Simulation summary

Compound	Space group	System	Method	Volume [Å³ per atom]	experiment
HfSe2 (hafnium diselenide)	P63/mmc, no. 194	-	optB88-vdW	25.5	-
Ba2LaCu2NbO8	P4/mmm, no. 123	-	MACE-MPA-0 (machine-learned potential)	14.1	-
Cs2S (cesium sulfide)	P63/mmc, no. 194	-	PBE	40.2	Cs2S (Pnma): volume = 39.93 Å³/atom (diffraction)
Rb2HgF4	I4/mmm, no. 139	-	PBE	22.0	-
TaAsBr	P-6m2	-	PBE+D3(BJ)	20.5	-
Ga6SbBi5	Cm, no. 8	under uniaxial strain of -3% in the [010] direction	BLYP	35.2	-
Ce2ZrO6	P-3m1, no. 164	-	CHGNet 0.3.0 (machine-learned potential)	12.8	-
BaCaVO4	I4mm, no. 107	-	PBEsol	13.2	-
GeSi7	Pmm2, no. 25	under 2 GPa	rSCAN	20.0	-
CuGaCl4	P2/m, no. 10	-	PBE+D3(BJ)	21.0	CuGaCl4 (P-42c): volume = 24.90 Å³/atom (288 K, diffraction)
GeSiO4	I41md	-1% uniaxial strain along [110]	MACE-MPA-0 (machine-learned potential)	8.8	-
CaPbTi2O6	P4mm, no. 99	under uniaxial strain of +1.2% in the [110] direction	PBEsol	12.0	-